DFT results

Task: estimate the r2SCAN meta-GGA result for Hf2Ti2CN3 [Cm] (+0.8% biaxial strain in the (001) plane).
Answer: density of states within about 0.2 eV of the Fermi level 0.353 states/eV per atom, energy relative to the unstrained cell 2.338 meV/atom and mean in-plane stress, positive in tension 4.488 GPa

Q: What does r2SCAN meta-GGA give for Zr2N2S [P63/mmc] (-3% uniaxial strain along [1-100]) (remark: without LO-TO splitting)?
A: The highest zone-center phonon frequency is 641 cm⁻¹.

Q: What does DFT-LDA give for CdO (cadmium oxide) [P4/nmm]?
A: The lowest optical phonon at the zone centre (negative if imaginary) is -204.7 cm⁻¹.

Task: estimate the PBE+D3(BJ) result for HfZrS3Se [P3m1] (+2.4% biaxial strain in the (0001) plane) (remark: without LO-TO splitting).
Answer: highest zone-center phonon frequency 315 cm⁻¹

Task: estimate the DFT (PBE) result for BaSnHf$_{2}$O$_{6}$ (barium tin hafnium oxide) [Amm2] (+1% uniaxial strain along [100]).
Answer: longest distance from Ba to its first shell of neighbours 3.082 Å and mean transverse strain -0.226 %

Q: What does PET-OMat-S (machine-learned potential) give for InGa4Sb5 [R3m] (+2% biaxial strain in the (0001) plane, other dimensions held)?
A: The energy relative to the unstrained cell is 7.345 meV/atom and the mean in-plane stress, positive in tension is 1.827 GPa.

Task: estimate the SevenNet-l3i5 (machine-learned potential) result for InGaS$_{2}$ (indium gallium sulfide) [I222].
Answer: formation energy -0.5 eV per atom

Q: What does SevenNet-0 (machine-learned potential) give for CuBiF4 [R-3m]?
A: The lowest optical phonon at the zone centre (negative if imaginary) is -74.02 cm⁻¹.

Q: What does DFT (PBE) give for h-Al$_{2}$Ti (-2.4% biaxial strain in the (001) plane) (remark: without LO-TO splitting)?
A: The highest zone-center phonon frequency is 366 cm⁻¹.

Q: What does DFT (PBEsol) give for the Ag-Cu-Sn compound Ag$_{2}$CuSn [Pmm2] (-0.8% biaxial strain in the (001) plane) (remark: doubtful)?
A: The energy relative to the unstrained cell is 0.792 meV/atom.

Task: estimate the DFT-LDA result for NbW$_{2}$MoS$_{8}$ (niobium tungsten molybdenum sulfide) [P3m1] (remark: doubtful).
Answer: density of states within about 0.4 eV of the Fermi level 0.187 states/eV per atom

Task: estimate the DFT (PBEsol) result for BaSrTa$_{2}$O$_{6}$ (barium strontium tantalum oxide) [Amm2].
Answer: volume 13 Å³ per atom

Task: estimate the PW91 result for GeSi$_{2}$ [Imm2] (+1.6% biaxial strain in the (001) plane).
Answer: energy relative to the unstrained cell 5.059 meV/atom and mean in-plane stress, positive in tension 2.309 GPa

Q: What does PET-OMat-S (machine-learned potential) give for NiPdGeSi [P2$_{1}$/m] (remark: without LO-TO splitting)?
A: The highest zone-center phonon frequency is 341 cm⁻¹.

Task: estimate the DFT (PBE) result for the Ta-Co-Ni-Al compound TaCoNiAl [P4mm].
Answer: density 10.37 g/cm³, mean distance to the nearest neighbour 2.519 Å, lattice constant a 2.796 Å, lattice constant c 6.672 Å and mean distance from the Ta site to its 14 nearest neighbours 2.821 Å

Task: estimate the GLLB-SC result for HfSi$_{2}$O$_{6}$ [C222].
Answer: calculated smallest direct gap 9.418 eV

Q: What does DFT (PBE) give for La$_{2}$AlGaO$_{6}$ (lanthanum aluminum gallium oxide) [R$\bar{3}$] (remark: doubtful)?
A: The hole mass (harmonic mean over directions) is 1.671 m_e.

Q: What does DFT (PBEsol) give for MgZnO$_{2}$ (magnesium zinc oxide) [Cm] (Cm order with 56% unlike pairs)?
A: The volume is 12 Å³ per atom.

Q: What does DFT (PBEsol) give for Mg$_{6}$Cd$_{2}$S$_{5}$Se$_{3}$ [P3m1]?
A: The volume is 24 Å³ per atom.

Q: What does BLYP give for Zr$_{3}$CN$_{2}$ [C2/m] (remark: doubtful: it includes the strain energy of another functional's geometry)?
A: The formation energy is -1.7 eV per atom.

Q: What does PBE+U give for CrPbGeO$_{5}$ [C2/c]?
A: The formation energy is -1.9 eV per atom.

Q: What does DFT (PBEsol) give for cubic SrF$_{2}$ [Fm$\bar{3}$m] (-0.8% biaxial strain in the (110) plane)?
A: The energy relative to the unstrained cell is 1.046 meV/atom and the mean in-plane stress, positive in tension is -1.034 GPa.

Q: What does WC give for Sr2MgB2S6 [C2/m]?
A: The formation energy is -1.3 eV per atom.

Q: What does GW (G₀W₀@PBE) give for Cs$_{2}$BrI [P4/mmm]?
A: The calculated smallest direct gap is 5.845 eV.

Task: estimate the HSE06@PBE result for cubic AlLaO$_{3}$ (+1.2% biaxial strain in the (111) plane).
Answer: calculated smallest direct gap 5.232 eV
When unstrained AlLaO3 (perovskite, R-3c) is measured, the band gap is 5.6 eV.

Q: What does vdW-DF-cx give for RhCuAl4 [P4/mmm] (remark: doubtful: it includes the strain energy of another functional's geometry)?
A: The formation energy is -0.3 eV per atom.

Q: What does CHGNet 0.3.0 (machine-learned potential) give for BaSrTi$_{2}$O$_{6}$ (barium strontium titanium oxide) [Fm$\bar{3}$m] (+3% uniaxial strain along [111])?
A: The lowest optical phonon at the zone centre (negative if imaginary) is -216.8 cm⁻¹.

Q: What does DFT (PBEsol) give for HfZr$_{2}$TiSi$_{4}$ (hafnium zirconium titanium silicide) [Pmm2] (at 9 GPa)?
A: The density of states within about 0.2 eV of the Fermi level is 0.467 states/eV per atom.

Q: What does r²SCAN+rVV10 give for MoCrO6 [Amm2]?
A: The hole mass (harmonic mean over directions) is 1.466 m_e.

Task: estimate the mBJ result for α-PbO2-type SnO2 [Pbcn] (-0.75% uniaxial strain along [100]).
Answer: calculated smallest direct gap 2.965 eV
When SnO2 (Pbcn) is measured, the band gap is 3.74 eV (film, optical transmission).

Q: What does DFT-LDA give for Ge4S5Se3 [P3m1] (+1.2% shear strain between [1-100] and [0001])?
A: The density of states within about 0.4 eV of the Fermi level is 0.204 states/eV per atom.

Q: What does DFT (PBEsol) give for CsAg$_{2}$In$_{2}$As$_{3}$ (cesium silver indium arsenide) [P$\bar{4}$m2] (-0.75% biaxial strain in the (001) plane)?
A: The volume is 26 Å³ per atom.